Crystal; Case; Method; V/N [A^3/atom]; lab value
3R graphite (C); started as R-3m (form 1); GFN1-xTB (tight binding); 8.5; volume 8.74 Å³/atom (diffraction)